yttrium copper cobalt phosphide YCuCoP2 (No. 119) / PET-OMat-S (machine-learned potential) / atomic volume 14.4 Å3/atom
InTi4NiSe8 (F-43m) / r2SCAN meta-GGA (remark: doubtful) / atomic volume 21.8 Å3/atom
rutile tantalum dioxide, -3.6% biaxial strain in the (110) plane / r2SCAN meta-GGA / atomic volume 11.1 Å3/atom [observed: unstrained TaO2 (I41/a): volume = 11.31 Å³/atom (diffraction)]
magnesium lead sulfide MgPb4S5 (No. 166), -0.5% uniaxial strain along [11-20] / PET-MAD-S 1.6 (machine-learned potential) / atomic volume 24.8 Å3/atom
B1 zinc sulfide, -2.4% biaxial strain in the (001) plane / r2SCAN+D3(BJ) / atomic volume 15.5 Å3/atom [observed: unstrained ZnS (8-layer polytype, P63mc): volume = 19.71 Å³/atom (diffraction)]
LaGaAsBi (No. 20), at 1.5 GPa / PET-OMat-S (machine-learned potential) / atomic volume 26.4 Å3/atom
Mg2Pb2S2TeSe (No. 6) / DFT (PBEsol) / atomic volume 30.7 Å3/atom
WNb (R-3m) / PET-OMAD-S (machine-learned potential) / atomic volume 17.0 Å3/atom
calcium chromium tantalum oxide Ca2CrTaO6 (No. 12) / MACE-MPA-0+D3(BJ) (machine-learned potential) / atomic volume 11.8 Å3/atom
infinite-layer PrNiO2 / optPBE-vdW / atomic volume 12.7 Å3/atom
barium yttrium cobalt oxide BaYCo2O5 (No. 123), spins ferromagnetic / DFT (PBEsol) (remark: doubtful) / atomic volume 11.6 Å3/atom [observed: BaYCo2O5 (P4/mmm): volume = 12.61 Å³/atom (diffraction)]
Ru-Al compound Ru8Al (No. 139) / DFT (PBEsol) / atomic volume 13.6 Å3/atom